First-principles data

GGA-PBEsol predicts that AgBiW2O8 [P-1] has a V/N of 13.5 Å³/atom.
HSE predicts that Ge2BiSbSe5 [Cm] (+0.5% uniaxial strain parallel to [100]) has a V/N of 27.6 Å³/atom.
TM gives WPtAg [P4/nmm] a V/N of 15.8 Å³/atom.
HSE predicts that TaWAl [Fmm2] has a V/N of 16.4 Å³/atom.
rVV10 predicts that Mo2SSeTe2 [R3m] (-1.2% biaxial strain in the (0001) plane) has a V/N of 22.5 Å³/atom.
GGA-PBEsol predicts that AcCuOTe [P4/nmm] has a V/N of 20.9 Å³/atom.
mBEEF predicts that Pt4BP [P4/mmm] has a V/N of 13.7 Å³/atom.
r²SCAN gives AgTaO3 [R-3c] a V/N of 12.1 Å³/atom. Experiment gives AgTaO3 (R3c) a volume of 12.10 Å³/atom (diffraction).
DFT-LDA predicts that α-SnS [Pnma] (-1.5% uniaxial strain parallel to [010]) (remark: doubtful: it relaxed to a cell whose proportions differ from the given one's by over 8%) has a V/N of 22.9 Å³/atom. Experiment gives unstrained SnS (Pnma) a volume of 24.31 Å³/atom (diffraction).
MS0 gives HfOTe [P4/nmm] a V/N of 20.4 Å³/atom.
LAK predicts that RhIr4Al5 [P4/mmm] has a V/N of 13.5 Å³/atom.
HSE gives Pb3SSe2 [C2/m] a V/N of 28.4 Å³/atom.
HSE predicts that ordered YGa0.5Al0.5 [Fm-3m] has a V/N of 23.0 Å³/atom.
r²SCAN gives Ga2AlAs3 [P3m1] a V/N of 22.8 Å³/atom.
r²SCAN gives Rb2HfCl4Br2 [I4/m] a V/N of 31.5 Å³/atom.
GGA-PBEsol predicts that zinc-blende AlAs [F-43m] has a V/N of 23.0 Å³/atom. When it is measured, the volume is 22.67 Å³/atom (diffraction).